DFT results

O2 Pb1 Se1 Zr1 (P4/mmm, No. 123), pressurized to 2.5 GPa by DFT-PBE -> calculated smallest direct gap 1.064 eV
NaAlSiO4 (P63) by DFT-PBEsol -> volume 14 Å³ per atom; vs lab value: NaAlSiO4 (P32): volume = 13.44 Å³/atom (300 K, diffraction)
ordered Ta0.5Nb0.5C (P-6m2, No. 187) by DFT (LDA) -> elastic constant C13 150.8 GPa, elastic constant C33 784.4 GPa, elastic constant C44 67.21 GPa
rock-salt LiCl (Fm-3m, No. 225) by DFT-PBE -> calculated band gap 6.3 eV; vs lab value: band gap = 9.5 eV (approximate, exciton absorption not clearly separated, optical absorption)
PbBiFeTiO6 (Imm2), -1% biaxial strain in the (100) plane by DFT-r2SCAN -> lattice constant a 5.414 Å, lattice constant b 5.341 Å, lattice constant c 9.080 Å, density 7.790 g/cm³, mean distance to the nearest neighbour 1.980 Å, shortest distance from Pb to its first shell of neighbours 2.515 Å
Hg6 Se1 Te6 Zn1 (R3m, No. 160), uniaxial strain ∥ [0001]: +2% by Stillinger-Weber (force field) -> volume 32 Å³ per atom
B1 Si2 Ti6 (P-62m, No. 189), under biaxial strain of +1% in the (0001) plane by DFT-PBE -> strain normal to the (0001) plane -0.819 %
MnSnSe3 (manganese tin selenide) (R3, No. 146), uniaxial strain ∥ [0001]: -2% by DFT-PBEsol -> magnetic moment 0.7 μB per atom
PbFe2SnO6 (R3) by DFT-PBEsol -> electron effective mass 0.94 electron masses
S1 Se1 Sn1 (Cm, No. 8), uniaxial strain ∥ [010]: +2% by HSE06@PBE -> calculated smallest direct gap 1.340 eV
Mn-Co-Ag-Sn compound MnCoAgSn (F-43m, No. 216), uniaxial strain ∥ [111]: -0.8% by WC -> calculated band gap 0.0 eV
AuNiO2 (P63/mmc) by DFT-r2SCAN -> magnetic moment 0.2 μB per atom
Cl6 Cs1 K1 Te1 (F-43m, No. 216) by WC -> calculated smallest direct gap 2.811 eV
galena (PbS) (Fm-3m) by DFT-PBEsol -> shear modulus (Hill average) 33.20 GPa, Young's modulus (Hill average) 84.08 GPa, elastic constant C11 148.8 GPa, elastic constant C12 15.47 GPa, elastic constant C44 19.98 GPa; vs lab value: shear modulus = 33 GPa (cubic, polycrystal, 293 K), Young's modulus = 70.2 GPa (300 K, ultrasonic pulse-echo), C11 = 127 GPa (galena, single crystal, 298 K), C12 = 29.8 GPa (cubic), C44 = 24.8 GPa (300 K)
CdAs (cadmium arsenide) (Pbca, No. 61), under biaxial strain of -0.8% in the (001) plane by PBE+D3 -> calculated band gap 0.2 eV
Ga2 O5 Si1 (Pnnm, No. 58), under biaxial strain of +0.5% in the (010) plane by HSE06@PBE -> calculated smallest direct gap 4.907 eV
ZrSnTe4 (zirconium tin telluride), two-dimensional (2D) nanosheet by WC -> density of states within about 0.2 eV of the Fermi level 0.357 states/eV per atom
BaPbZr2O6 (barium lead zirconium oxide) (Pmm2, No. 25), uniaxial strain ∥ [100]: -1.2% by DFT (LDA) -> calculated smallest direct gap 3.439 eV
RbV2O5 (rubidium vanadium oxide) (Pmmn, No. 59) by DFT-r2SCAN -> largest spin moment on one atom 0.589 μB
γ-In2S3 by DFT (LDA) -> volume 22 Å³ per atom; vs lab value: In2S3 (R-3c): volume = 21.83 Å³/atom (diffraction)
Na3LiZn2S4 (sodium lithium zinc sulfide) (Imm2, No. 44) by DFT-PBEsol (remark: doubtful) -> hole mass (harmonic mean over directions) 1.125 m_e
ScAlN2 (P4/mmm), +1% uniaxial strain along [100] by PET-OMat-S (machine-learned potential) -> volume 10 Å³ per atom
Cd1 Ge2 O4 Sn1 (Cm, No. 8) by rev-vdW-DF2 -> mean distance from the Cd site to its 4 nearest neighbours 2.323 Å
Au1 P2 Sb1 Se6 (C2, No. 5) by PBEsol+D3 (remark: doubtful: it includes the strain energy of another functional's geometry) -> formation energy 0.0 eV per atom
ordered Zr0.5Hf0.5O2 (P4/mmm, No. 123) by DFT-r2SCAN -> calculated band gap 3.8 eV
Cd2 Mg1 Se1 Te2 (P3m1, No. 156) by revPBE+D3 -> elastic Debye temperature 148.6 K
Ba3WO6 (R-3), +1.6% biaxial strain in the (0001) plane, other dimensions held by DFT-r2SCAN -> energy relative to the unstrained cell 5.056 meV/atom, mean in-plane stress, positive in tension 2.973 GPa
Mg2CuZnO4 (magnesium copper zinc oxide) (R3m, No. 160) by SevenNet-l3i5 (machine-learned potential) -> formation energy -1.7 eV per atom
Cl1 H1 Na2 (R-3m, No. 166), under biaxial strain of +0.5% in the (10-10) plane by PBEsol+D3(BJ) -> calculated smallest direct gap 4.121 eV
MnNi2O4 (Fd-3m) by DFT-PBE (remark: not the ground state; doubtful: the cells may be in different spin or electronic states, so their differences needn't come from the stated change) -> magnetic moment 1.0 μB per atom
Ge4 Pb1 Si3 (Pm, No. 6) by PET-MAD-S 1.6 (machine-learned potential) -> bulk modulus 65 GPa
InGe (F-43m) by MACE-MPA-0 (machine-learned potential) -> volume 31 Å³ per atom